According to derived from diffusion Monte Carlo on cohesion (with LDA's fixed nodes, against r2SCAN), CaBePH in P3m1 has a downward DMC correction to the cohesive energy of 0.19 eV atom⁻¹.

According to r2SCAN+D4, YSBr in Pmmn has a ρ of 3.74 g/cm3 and an energy relative to the most stable decomposition products of -14 meV per atom. Experimentally, YSBr (Pmmn) has a density of 3.79 g/cm³ (FeOCl type, X-ray density).

At the r2SCAN+rVV10 level, BaBe(OH)4 in P-1 shows a ρ of 3.68 g/cm3 and an atomization energy per atom of 4.59 eV atom⁻¹.

At the DFT (r2SCAN) level, Sc2ZrO2S2 in P6_3/mmc shows a total DOS at the Fermi energy of 0.065 per eV per atom.

According to r2SCAN+rVV10, InTe in Fm-3m has a cell volume per atom of 29.6 Å³ per atom. When InTe (Fm-3m) is measured, the volume is 29.22 Å³/atom (diffraction).

According to r2SCAN+rVV10, TeO2 in P-42_1m has an incompressibility of 42 GPa. In the lab, TeO2 (paratellurite, P41212) shows a bulk modulus of 45 GPa (298 K, adiabatic).

At the DFT (r2SCAN) level, Ni5Be4P in R-3m shows a cell volume per atom of 9.1 Å³ per atom.

At the DFT (r2SCAN) level, Gd2AuBi4 in P-4m2 shows a cell volume per atom of 29.1 Å³ per atom.

At the r2SCAN+U+rVV10 level, BeMnCl4 in I-4 shows a maximum magnetic moment on an individual atom of 4.36 μ_B, a magnetisation μ0M of 0.00 T and a lowest energy among non-FM spin configurations, referenced to FM of -1 meV per magnetic atom.

At the DFT (r2SCAN) level, vacancy-ordered double perovskite Cs2ZrCl6 shows a formation energy of -2.33 eV atom⁻¹. Measurements on it find a formation enthalpy of -1992 kJ/mol (298 K).

According to DFT (r2SCAN), PbNb2O6 in Amm2 has a net magnetization of 0.00 μB per atom.

At the DFT (r2SCAN) level, Sb2O5 in P-1 shows a cell volume per atom of 15.5 Å³ per atom. Experiment gives Sb2O5 (C2/c) a volume of 11.37 Å³/atom (diffraction).